First-principles data

Sc2InN3 (Immm), (010) surface, 6.8 Å film / PBEsol / ionization energy 4.1 eV
Mn3CdZn2Te6 (P312, trigonal) / PBE (remark: not the ground state) / density of electronic states g(E) within roughly 0.4 eV on either side of the Fermi level 0.469 states/eV per atom / degree of spin polarisation around EF -2.71 % / max. atomic spin moment ms 4.098 μ_B
SiGe3O8 (C2, monoclinic) / PBE+D3(BJ) (remark: doubtful: it includes the strain energy of another functional's geometry) / formation energy per atom -1.9 eV per atom
rock-salt RbBr (Fm-3m), (001) surface, 10.2 Å film / LDA / ionization energy 5.7 eV
(010) InScYN3 surface (Imm2, orthorhombic), 7.1 Å thick / HSE06 / EA 2.1 eV
Ge3Si2C (P3m1, trigonal), neutral carbon-on-silicon antisite defect (site 1 of 2), supercell of 24 atoms / r2SCAN / mean outward displacement of first-shell atoms from the defect site -0.265 Å / maximum change in position of a host atom 0.281 Å
MoWS2Se2 (P-6m2, hexagonal), bismuth-for-molybdenum substitution, 1 out of 4 / optB88-vdW / theoretical largest eigenvalue gap in the neighborhood of the Fermi level 0.322 eV / theoretical ε(lowest unoccupied) − ε(highest occupied) 0.000 eV; vs experiment: MoWS2Se2 (alloy, P63/mmc): optical gap 1.74 eV (nanostructure, UV-Vis absorbance)
Pt2Pd2SiGe3 (I4mm, tetragonal) / r2SCAN / density of electronic states g(E) within roughly 0.4 eV on either side of the Fermi level 0.207 states/eV per atom / ΔE_mix vs. I4mm Pd4SiGe3 and I4mm Pt4SiGe3 4.178 meV/atom
Sb4SeTe5 (P-1, triclinic), neutral hydrogen at an interstitial site, pure-element reservoirs, 30-atom supercell / LDA (remark: doubtful: it includes the strain energy of another functional's geometry) / E_f 0.7 eV
AlBNSb (R3m, rhombohedral), silicon-for-aluminum substitution, 1 out of 7 / PBEsol / density of electronic states g(E) within roughly 0.4 eV on either side of the Fermi level 0.187 states/eV per atom
MoSeTe (Cm, monoclinic), nanosheet, layer count 2 / PBE+D3(BJ) / mean nearest-neighbour distance 2.592 Å / z_max − z_min of the atomic positions 10.23 Å / mean interlayer distance 6.561 Å
(010) VTiO4 surface (Cmmm, orthorhombic), 6.6 Å thick / PBE / surface energy γ 0.2 J m⁻²